1. TiSnF8 (P21): r2SCAN+U+rVV10 rigidity modulus 15 GPa, Young's modulus 34 GPa
2. intermetallic PtIn(11-20) (P63/mmc): r²SCAN surface energy 1.14 J/m^2
3. scandium vanadium carbide (ScV2C2) (R-3m), (10-14) surface plane: r²SCAN work function φ 4.02 eV
4. Gd3CuO6 (P-1): r2SCAN+U elongation of the Wulff shape 1.09, ECS flatness 1.21, dominant facet family's share of the equilibrium crystal shape (ECS) area 30 %, Wulff-averaged surface energy 1.08 J/m^2, E_form (5 nm NP) -2.898 eV/atom
5. Cs5BC5 (C2221): r2SCAN+rVV10 (remark: the magnetic order is undecided) net spin moment 0.04 μB per atom
6. β-GaS (P63/mmc): the study of doping limits (r2SCAN+rVV10, against HSE06's band edges) n-type Fermi-level pinning position below the conduction band edge -0.31 eV, p-type doping limit relative to the valence band maximum -0.45 eV
7. molybdenum oxide (MoO3) (I23), (100) surface plane: r²SCAN ionisation energy 7.84 eV [experimental value: MoO3 (Pnma): ionisation energy = 9.5 eV]
8. TaZnLaBaO6 (P21): HSE06 average volume per atom 13.3 Å^3/atom
9. tetragonal MgBa2Si2O7: HSE06 average volume per atom 15.2 Å^3/atom
10. yttrium nickel germanide (YNi2Ge2) (I4/mmm): r2SCAN+U average volume per atom 15.9 Å^3/atom
11. CsRuIr2As3 (F222), (001) surface, slab: large: the study of adsorption in BEEF-vdW (on RPBE's structures) standard deviation σ_BEEF of the binding energy of adsorbed CO 0.20 eV
12. VAgTeO6 (P-31c): r²SCAN ρ 5.61 g/cc, signed distance to the hull of all other phases (positive above) 36 meV/atom, atomization energy per atom 4.39 eV/atom
13. Ca4MgSn5F30 (P-1): rev-vdW-DF2 ρ 3.62 g/cc, signed distance to the hull of all other phases (positive above) 5 meV/atom
14. potassium lanthanum gold oxide (KLa2AuO4) (P-3m1): r²SCAN average volume per atom 18.9 Å^3/atom
15. SrRh2Ge2 (I4/mmm), (116) surface: r²SCAN work function φ 3.52 eV
16. Mg2Cu6Li4As4S13(110) (I-42m): r²SCAN surface energy 0.50 J/m^2
17. intermetallic Mn9Al (P4/nmm): r²SCAN ρ 5.86 g/cc, signed distance to the hull of all other phases (positive above) 46 meV/atom, atomization energy per atom 3.29 eV/atom, electronic density of states at the Fermi level N(EF) 0.68 per eV per atom
18. ScHf2TiC4 (R-3m): r²SCAN formation energy per atom -0.85 eV/atom
19. Sc2Co3Si (P63/mmc): r²SCAN average volume per atom 13.8 Å^3/atom [experimental value: volume = 13.96 Å³/atom (diffraction)]
20. TiNiSi-type LaPtSn (Pnma), compare: structure: BEEF-vdW BEEF-vdW formation energy -1.025 eV/atom, formation energy uncertainty from the BEEF-vdW ensemble 0.106 eV/atom, BEEF-vdW error estimate for the energy above the trial's reported lower-lying structure 11 meV/atom, proportion of the ensemble in which it is energetically favoured over the lower-lying structure from its trial report 0.00 %
21. NaBi3O3SICl (P21/m), (001) surface: r2SCAN+rVV10 ionisation energy 6.38 eV
22. Fe3Ge2O8 (Cmce): HSE06 maximum magnetic moment on an individual atom 4.02 Bohr magnetons, spontaneous magnetization 0.00 T, energy of the lowest non-ferromagnetic order relative to the ferromagnetic state -6 meV per magnetic atom
23. silver niobium oxide (Ag5Nb8O24) (P222): r²SCAN theoretical band gap Eg 0.00 eV
24. barium yttrium hafnium selenide (BaY2Hf4Se12) (P-31m): HSE06 theoretical band gap Eg 1.94 eV
25. Ca5LaCu16Al7 (Cm): r²SCAN theoretical band gap Eg 0.00 eV
26. TaSbO5(21-1) (P2/c): r²SCAN surface energy 1.23 J/m^2
27. Ir (C2/m): r²SCAN average volume per atom 14.6 Å^3/atom [experimental value: Ir (Fm-3m): volume = 14.15 Å³/atom (diffraction)]
28. intermetallic TiMoGa6(001) (I41/amd): the study of adsorption in the RPA (on RPBE's orbitals and structures) RPA energy of atop CO relative to its most stable non-atop site -0.40 eV
29. zirconium telluride (Zr5Te6) (P63/mmc): r2SCAN+rVV10 (remark: the magnetic order is undecided) net spin moment 0.13 μB per atom
30. AlGeSe4 (I-42m): r2SCAN+rVV10 rigidity modulus 13 GPa, Young's modulus 34 GPa
31. nickel vanadium oxide (NiV2O6) (Pmc21): r2SCAN+U bulk elastic modulus 72 GPa
32. Sr4TiGeV2O12 (P4/mmm): r2SCAN+U average volume per atom 11.5 Å^3/atom